DFT-PBEsol run on Au4Al2Sn3BiSb2 (I-42m) finished: lowest zone-centre optic mode frequency (negative when imaginary) = 39.67 1/cm
hybrid DFT (HSE06) run on Ti3Ta2NbCu3Ru3 (Cmm2) finished: lowest zone-centre optic mode frequency (negative when imaginary) = 73.80 1/cm
hybrid DFT (HSE06) run on BaAg2SnS4 (I222), -1.2% axial strain in the [010] direction finished: unit-cell edge length a = 6.878 angstrom, b = 7.181 angstrom, cell length c = 8.264 angstrom, crystallographic density Dx = 4.882 g cm⁻³, ⟨dNN⟩ = 2.533 angstrom, min. Sn–1NN distance = 2.396 angstrom [experiment: BaAg2SnS4 (I222): a = 6.885, b = 7.122, c = 8.136 Å (single crystal, single-crystal X-ray diffraction, on the paper's own axes); unstrained BaAg2SnS4 (orthorhombic, I222): density 5.022 g/cm³ (X-ray density)]
HSE06+BSE run on Mg2GeO4 (Cmc21), on the lattice of Mg2SiO4 finished: refractive index at 589 nm including excitonic effects = 1.893 [experiment: unstrained Mg2GeO4 (Fd-3m): refractive index 1.769 (powder, at 589 nm, grain immersion in white light)]
r2SCAN+D3(BJ) run on InGaPAs (P3m1), +1.6% equibiaxial strain in (10-10) finished: calculated lowest direct band-gap energy E_dir = 0.191 eV
BEEF-vdW run on Ag10PtAu (Fmmm) finished: average volume per atom = 18.3 A^3/atom
MS0 run on Zr2As2O (C2/m) (remark: doubtful: it includes the strain energy of another functional's geometry) finished: E_form = -1.67 eV per atom
DFT-PBEsol run on CdSiAs2 (P-4m2) finished: E_form = 0.00 eV per atom [experiment: CdSiAs2 (I-42d): formation enthalpy -74.5 kJ/mol]
DFT (r2SCAN) run on Rb2CaThO4 (P2/m), +1.2% equibiaxial strain in (010) (remark: without LO-TO splitting) finished: maximum zone-center phonon frequency (no LO-TO splitting) = 521 1/cm
DFT (LDA) run on ScCuOTe (P4/nmm) finished: calculated bandgap = 0.54 eV
DFT-PBEsol run on InB3As4 (R3m), at 10 GPa finished: DOS within ~0.2 eV of EF = 0.201 states/eV per atom
BEEF-vdW run on chalcostibite CuSbS2, at a pressure of 6 GPa finished: average volume per atom = 19.8 A^3/atom [experiment: CuSbS2 (Pnma) at ambient pressure: volume 20.70 Å³/atom (diffraction)]
r2SCAN0+SOC run on Au2CdSiSeTe3 (Cm), fixed Ag2CdSiSeTe3 cell finished: calculated lowest direct band-gap energy E_dir = 0.956 eV
vdW-DF-cx run on Pd3WS3Se2 (Cm) (remark: doubtful: it includes the strain energy of another functional's geometry) finished: E_form = -0.14 eV per atom
HISS run on Ag2Sc2SSe3 (C2) (remark: doubtful) finished: hole effective mass mh* harmonically averaged over directions = 1.492 m_0
HISS run on SrLa2HfO6 (R3) finished: elastic stiffness c13 = 69.65 GPa, elastic stiffness c33 = 128.9 GPa, elastic stiffness c44 = 53.18 GPa, νH = 0.300, vL (polycrystal) = 5.306 km/s, polycrystalline shear wave velocity = 2.838 km/s